DFT results

rhombohedral Sb, shear strain of +6.75% between the [0001] and [1-100] directions; GGA-PBEsol; ΔE vs. the undeformed cell 16.41 meV atom⁻¹; shearing stress (τ) 2.462 GPa; mean carrier speed at the Fermi energy 6.244 10⁵ m/s
CuCa2O3 in Immm; rSCAN; average DOS within approximately ±0.2 eV of the Fermi level 0.112 states/eV per atom
ordered NiS0.5Se0.5 in P-6m2, under 4.5 GPa; PET-MAD-S 1.6 (machine-learned potential) (remark: without LO-TO splitting); highest phonon wavenumber at q = 0 (without LO–TO splitting) 262 cm^-1
TiSrO3 in P4mm; GGA-PBEsol; energy relative to the R3m phase 0.02 meV atom⁻¹
Co5IrMoTa in Amm2, (001)-plane biaxial strain: +1%; GGA-PBE; average volume per atom 13 A^3/atom
TaVS5 in I4mm, at 4.5 GPa; GGA-PBEsol; average volume per atom 28 A^3/atom
ScGe2SbSe5 in P3m1; rVV10; density 5.188 g/cm³; mean nearest-neighbour (NN) spacing 2.775 Å; unit-cell parameter a 4.022 Å; length of lattice vector c 16.15 Å; d_avg (Se site to first-shell neighbours) 2.833 Å
CdCr4O7 in C2/c; r²SCAN; net magnetization 1.0 Bohr magnetons per atom
Nb2O5 in I4/mmm; HSE06; theoretical bandgap 2.4 eV; vs observed: Nb2O5 (phase not stated): band gap = 3.4 eV (approximate)
ZrWGe2Si2 in C2; GGA-PBE; average DOS within approximately ±0.2 eV of the Fermi level 0.291 states/eV per atom
ordered In0.8Ga0.2Bi in R3m, (0001)-plane biaxial strain: +2.25%; PBE+D3(BJ); ΔE vs. the undeformed cell 7.366 meV atom⁻¹; mean biaxial stress (tension positive) 1.328 GPa
CuSe2NbO7 in Cmcm; r2SCAN+D3(BJ); m_e* 1.17 m₀
Ni4CdCaO8 in F-43m; GGA-PBE; net magnetization 0.3 Bohr magnetons per atom
ordered Sn0.125Si0.875 in R3; GGA-PBEsol; softest optical mode frequency at q = 0 (negative if unstable) 35.63 cm^-1
RuZrSr2O6 in I4/m, (001)-plane biaxial strain: -1.5%; GGA-PBEsol; spin polarization P close to the Fermi level -94.29 %; maximum local spin moment 1.382 μB; ΔE vs. the undeformed cell 6.569 meV atom⁻¹; mean biaxial stress (tension positive) -5.146 GPa
CdSnO2 in P4/nmm; LDA; average volume per atom 16 A^3/atom
Mo2WN3 in C2/m, C2/m-ordered, unlike-pair fraction 33%; optB88-vdW (remark: doubtful: it includes the strain energy of another functional's geometry); formation enthalpy -0.5 eV/atom
NaLiTa2O6 in P4/mmm; GGA-PBEsol; formation enthalpy -2.7 eV/atom
ZrSi5N8 in I-4, (001) plane strained biaxially by +1.5%, remaining dimensions unchanged; LDA; mean biaxial stress (tension positive) 7.895 GPa
beta-Ge3N4 in P63/m, (0001)-plane biaxial strain: +2%; LDA; theoretical min. direct gap 1.351 eV
SiO2 in P6222, -2% biaxial strain in the (11-20) plane; HSE06@PBE; theoretical min. direct gap 7.813 eV; vs observed: unstrained SiO2 (P42/mnm): optical gap = 8.75 eV (single crystal, 290 K, optical absorption threshold)
CuAu-ordered GaSb0.5As0.5 in P-4m2; r²SCAN; softest optical mode frequency at q = 0 (negative if unstable) 60.83 cm^-1
MoPAs in Cm, ε = +2.4% along [100], all other strain components zero; GGA-PBEsol; theoretical bandgap 0.0 eV
Sn2Ti2S5Se3 in Pm, -0.8% uniaxial strain parallel to [100]; LDA; average DOS within approximately ±0.4 eV of the Fermi level 0.297 states/eV per atom